CdZn3O4 (space group P3m1) / PET-OMAD-S+D3(BJ) (machine-learned potential) / mean atomic volume 12.5 Å^3/atom
monoclinic ScRh6C2S2 (space group Pm), (100) in-plane biaxial strain of +3% / PET-OMat-S (machine-learned potential) / mean atomic volume 14.1 Å^3/atom
monoclinic ScInAl2N4 (space group P2/m), (001) in-plane biaxial strain of -1% / DFT (PBE) / mean atomic volume 10.2 Å^3/atom
InAu3O2 (space group R-3m) / SevenNet-0 (machine-learned potential) (remark: doubtful: it relaxed to a cell whose proportions differ from the given one's by over 8%) / mean atomic volume 19.5 Å^3/atom
fcc titanium / EAM (force field) / mean atomic volume 17.9 Å^3/atom [experimental value: Ti (P63/mmc): volume 17.66 Å³/atom (diffraction)]
ScCoTe (space group P42/mmc) / SevenNet-l3i5 (machine-learned potential) / mean atomic volume 19.4 Å^3/atom
hexagonal CaPd5 (space group P6/mmm) / RPBE / mean atomic volume 19.0 Å^3/atom [experimental value: volume 16.15 Å³/atom (diffraction)]
h-boron nitride (space group P63/mmc), (0001) in-plane biaxial strain of +2% / rev-vdW-DF2 / mean atomic volume 9.3 Å^3/atom [experimental value: unstrained BN (P63/mmc): volume 9.04 Å³/atom (diffraction)]
KCoF3 (space group P4/mmm) / DFT (PBEsol) / mean atomic volume 13.0 Å^3/atom [experimental value: KCoF3 (Pm-3m): volume 13.49 Å³/atom (diffraction)]
hexagonal WMoS2Se2 (space group P-6m2), (0001) in-plane biaxial strain of +1.5% / PBE+D3(BJ) / mean atomic volume 18.9 Å^3/atom
RhNiAl2 (space group P4/mmm), -3.6% biaxial strain in the (001) plane / DFT (PBE) / mean atomic volume 12.7 Å^3/atom
rhombohedral Ge2ZrTiO6 (space group R3m), uniaxial [0001] strain of +2.4% / DFT (PBEsol) / mean atomic volume 13.2 Å^3/atom
hexagonal Re3Bi2S3 (space group P-62m) / DFT (PBEsol) / mean atomic volume 19.2 Å^3/atom
monoclinic B3N2P (space group Cm) / MACE-MPA-0+D3(BJ) (machine-learned potential) (remark: doubtful: it relaxed to a cell whose proportions differ from the given one's by over 8%) / mean atomic volume 7.5 Å^3/atom
B2 MnNi (space group Pm-3m), +2.4% biaxial strain in the (110) plane / DFT (r2SCAN) (remark: not the ground state) / mean atomic volume 12.6 Å^3/atom [experimental value: unstrained MnNi (Pm-3m): volume 13.23 Å³/atom (diffraction)]
rhombohedral K4MnPtF12 (space group R-3m) / DFT (PBE) / mean atomic volume 16.7 Å^3/atom